Ge1 O5 Sr3 (P-43m) by BLYP → cell volume per atom 17.5 Å^3/atom
Sn3S2Te4 (P3m1) by rVV10 → cell volume per atom 29.1 Å^3/atom
Cu1 La1 O2 (Pmma) by LDA → cell volume per atom 15.2 Å^3/atom [expt.: Cu1 La1 O2 (R-3m): volume = 18.10 Å³/atom (diffraction)]
LiN3 (R-3m) by r2SCAN → cell volume per atom 10.8 Å^3/atom
Lu3YO6 (P3m1) by r2SCAN → cell volume per atom 12.9 Å^3/atom
Pt1 S1 (P42/m) by r²SCAN+rVV10 → cell volume per atom 17.0 Å^3/atom [expt.: Pt1 S1 (P42/mmc): volume = 18.36 Å³/atom (diffraction)]
Ca1 Mg1 Sn1 (Pnma) by r2SCAN → cell volume per atom 26.9 Å^3/atom [expt.: volume = 26.68 Å³/atom (diffraction)]
S5 Sn4 (I4/m) by optB88-vdW → cell volume per atom 25.0 Å^3/atom
Ti2Al3 (P4/m) by EAM (force field) → cell volume per atom 17.3 Å^3/atom
Br3 I1 Pd2 Te2 (Pm) by rVV10 → cell volume per atom 28.4 Å^3/atom
Ag1 Au1 Hf1 Zn1 (F-43m) by PET-OMat-S (machine-learned potential) → cell volume per atom 17.7 Å^3/atom
Al7 As1 P4 Sb2 (P1) by SevenNet-l3i5 (machine-learned potential) → cell volume per atom 23.7 Å^3/atom